tetragonal Pd₄AgAuSn₂ (No. 123), 1 + 1 superlattice
functional: DFT (PBEsol)
calculated band gap: 0.00 eV

rhombohedral V₂Co₃Rh₃ (No. 166), 1 + 1 superlattice
functional: vdW-DF3-opt2
calculated band gap: 0.00 eV

MnCo2Ge (Fm-3m)
functional: HSE06 hybrid DFT
calculated band gap: 0.00 eV
expt.: band gap = 0 eV (L21 Heusler, metallic, no gap)

Ni3Sb (P63/mmc)
functional: SCAN
calculated band gap: 0.00 eV